GFN1-xTB (tight binding) predicts that GaAl2PAs2 [I-4m2] (ε_biax = +1.2% in the (001) plane) has a volume of 22.4 Å³ per atom.
HSE gives CoV [Pm-3m] a volume of 12.3 Å³ per atom.
r2SCAN+D3(BJ) gives ordered Hf0.5Ti0.5Se2 [P2/m] (ε_biax = +1% in the (100) plane) a volume of 23.9 Å³ per atom.
DFT-LDA gives Zr2ZnIn [Cmmm] a volume of 19.1 Å³ per atom.
GGA-PBEsol gives MnZn3N [P4/mmm] a volume of 12.7 Å³ per atom.
SCAN predicts that KBiS2 [P-3m1] has a volume of 27.3 Å³ per atom. In the lab, KBiS2 (R-3m) shows a volume of 27.18 Å³/atom (293 K, diffraction).
r2SCAN+rVV10 gives NiSe [R-3m] a volume of 17.7 Å³ per atom. Experiment gives NiSe (P63/mmc) a volume of 15.55 Å³/atom (diffraction).
r²SCAN predicts that CsErTe2 [R-3m] (remark: not the ground state; doubtful: the cell isn't fully relaxed) has a volume of 39.7 Å³ per atom.